Calculated properties

Within HSE06, PbSnSTe (space group Amm2) is found to have a calculated smallest direct gap of 1.052 eV.
Experimentally, unstrained SiO2 (P42/mnm) has an optical gap of 8.75 eV (single crystal, 290 K, optical absorption threshold). SiO2 (space group Fd-3m) (+1% biaxial strain in the (111) plane) was studied in mBJ, where its calculated smallest direct gap equals 8.728 eV.
Ba₃Sn₂ (space group P4₃2₁2) was studied in PBE+D3(BJ), where its calculated smallest direct gap equals 0.622 eV.
Measurements on MgO2 (Pa-3) find an optical gap of 4.41 eV (nanostructure, UV-Vis absorption). pyrite-type MgO₂ (+1% (110) biaxial strain) was studied in HSE06@PBE, where its calculated smallest direct gap equals 6.615 eV.
Within LDA (VWN), InAlO₃ (space group R3c) is found to have a calculated smallest direct gap of 2.201 eV.
In experiments on ZnS (P63mc), the band gap is 3.85 eV (4H). 4H-ZnS (space group P63mc) was studied in HSE06@PBE, where its calculated smallest direct gap equals 3.182 eV.
Within HSE06@PBE, In₂GaAl₂P₅ (space group Cm) (-3% (001) biaxial strain) is found to have a calculated smallest direct gap of 2.341 eV.
Within r2SCAN+rVV10, Ba₂SrTi₃O₉ (space group P3̄m1) is found to have a calculated smallest direct gap of 2.316 eV.
As measured, In2O3 (cubic bixbyite, Ia-3) has a band gap of 2.7 eV (single crystal, photoemission). Within GW (G0W0 from PBE), In₂O₃ (space group P3̄m1) is found to have a calculated smallest direct gap of 1.295 eV.
Experimentally, WMoSe4 (alloy, P63/mmc) has a smallest direct gap of 1.56 eV (optical absorption at room temperature). Within PBE+D3(BJ), WMoSe₄ (space group P6̄m2) is found to have a calculated smallest direct gap of 1.330 eV.
Within PBEsol, SrSc2SnO6 (space group R32) (at 12 GPa) is found to have a calculated smallest direct gap of 1.335 eV.
ZrSi₅Ge₆ (space group P3m1) was studied in PBE (remark: doubtful: the gap is so narrow that the bands may be crossed or inverted), where its calculated smallest direct gap equals 0.555 eV.
BaPbHf₂O₆ (space group Pmm2) (+2.4% axial strain along [001] at fixed cross-section) was studied in PBEsol, where its calculated smallest direct gap equals 3.669 eV.
As measured, MgZn2O3 (alloy, P63mc) has a band gap of 3.99 eV (film, optical transmission). Within HSE06, MgZn₂O₃ (space group P3m1) (P3m1 atomic arrangement with 17% mixed pairs) is found to have a calculated smallest direct gap of 2.829 eV.
Li3CuO3 (space group P42/mnm) was studied in PBEsol, where its calculated smallest direct gap equals 1.275 eV.
InBN2 (space group P3m1) was studied in PBEsol, where its calculated smallest direct gap equals 0.796 eV.